Calculated properties

trigonal cadmium mercury zinc sulfide CdHgZn$_2$S$_4$ [P3m1]; B3LYP; theoretical band gap 2.00 eV
cubic Na-Cu compound NaCu$_2$ [Fd$\bar{3}$m]; DFT (r2SCAN); density 5.474 g/cm^3; average nearest-neighbor distance 2.670 Å; a 7.142 Å; ⟨d$_{NN}$⟩ (Cu site, 6-fold coordination) 2.525 Å
L12 TiPd3 [Pm-3m], -1.5% biaxial strain in the (111) plane; MEAM (force field); cell volume per atom 14.7 Å³/atom; vs experiment: unstrained TiPd3 (Pm-3m): volume = 13.94 Å³/atom (diffraction)
Ni2CuAl [Pmmm]; DFT (r2SCAN); formation energy from the elements -0.35 eV per atom; vs experiment: Ni2CuAl (alloy, Pm-3m): formation enthalpy = -155.6 kJ/mol (high-temperature direct reaction calorimetry)